Q: What does r2SCAN meta-GGA give for Mn4SnSb3 (space group P-6m2)?
A: The mean atomic volume is 21.4 Å^3/atom.

Q: What does HSEsol give for chalcopyrite LiInTe2?
A: The heat of formation is -0.74 eV per atom.

Q: What does r2SCAN meta-GGA give for Na4CuMn5O10 (space group P-1)?
A: The mass density is 4.62 g/cm^3, the formation energy with respect to competing phases is 51 meV per atom and the cohesive energy per atom is 4.55 eV per atom.

Task: estimate the r2SCAN meta-GGA result for Co3TaMo4N8 (space group P63/mmc).
Answer: mean atomic volume 9.7 Å^3/atom

Q: What does DFT (PBE) give for AgPbF8 (space group C2/m)?
A: The net magnetic moment μ is 0.00 Bohr magnetons per atom.

Q: What does r2SCAN+U give for Co4F11 (space group P1)?
A: The mean atomic volume is 13.1 Å^3/atom.

Task: estimate the DFT (PBE) result for cubic Na3SbSe4.
Answer: mass density 3.88 g/cm^3, formation energy with respect to competing phases 15 meV per atom and cohesive energy per atom 2.78 eV per atom

Q: What does r2SCAN+rVV10 give for orthorhombic CsAgCl2?
A: The mean atomic volume is 29.0 Å^3/atom.
As measured, CsAgCl2 (Cmcm) has a volume of 29.84 Å³/atom (diffraction).

Q: What does r2SCAN+rVV10 give for Ba10N5BrCl4 (space group R-3m)?
A: The heat of formation is -1.63 eV per atom.

Task: estimate the DFT (PBE) result for BaNdCo2O6 (space group P4/mmm).
Answer: mean atomic volume 11.5 Å^3/atom

Q: What does r2SCAN meta-GGA give for Fe6NiAu (space group I4/mmm)?
A: The mean atomic volume is 12.6 Å^3/atom.

Task: estimate the r2SCANh result for scheelite SrWO4 (space group I41/a).
Answer: calculated energy gap 5.90 eV

Task: estimate the r2SCAN meta-GGA result for Zn3CrS4 (space group P-43m).
Answer: mass density 3.90 g/cm^3, formation energy with respect to competing phases 119 meV per atom, cohesive energy per atom 3.31 eV per atom and total density of states (TDOS) at EF 0.22 per eV per atom

Task: estimate the HSE06 hybrid DFT result for CuAl2PN4 (space group I-4).
Answer: calculated energy gap 3.55 eV

Q: What does r2SCAN meta-GGA give for Na2LiCuMo2O8 (space group C2/m)?
A: The calculated minimum direct band gap is 1.98 eV.

Q: What does r2SCAN+U give for Cs2CoPdF6 (space group R-3m)?
A: The maximum local moment m_max is 2.64 μ_B, the volume magnetization μ0M is 0.14 T and the energy change from FM to the most stable non-FM ordering is -62 meV per magnetic atom.

Q: What does r2SCAN meta-GGA give for Si3B3N7 (space group R3)?
A: The calculated minimum direct band gap is 3.43 eV.

Q: What does DFT (PBE) give for CsFe2O3Cl (space group P6322)?
A: The heat of formation is -1.39 eV per atom.

Task: estimate the HSE06 hybrid DFT result for MgGeAs2 (space group I-42d).
Answer: heat of formation -0.34 eV per atom

Q: What does r2SCAN meta-GGA give for TlMnF3 (space group Pm-3m)?
A: The heat of formation is -2.54 eV per atom.

Q: What does r2SCANh give for CuCo2O4 (space group I41/amd)?
A: The net magnetic moment μ is 0.00 Bohr magnetons per atom.

Q: What does DFT (PBE) give for ZrNiSi (space group Pnma)?
A: The mean atomic volume is 15.1 Å^3/atom.

Task: estimate the r2SCAN meta-GGA result for AgTaCl7 (space group P-1).
Answer: mean atomic volume 29.0 Å^3/atom

Task: estimate the r2SCAN meta-GGA result for AgTe2 (space group P-421m).
Answer: mass density 6.76 g/cm^3, formation energy with respect to competing phases 66 meV per atom, cohesive energy per atom 2.45 eV per atom and total density of states (TDOS) at EF 0.34 per eV per atom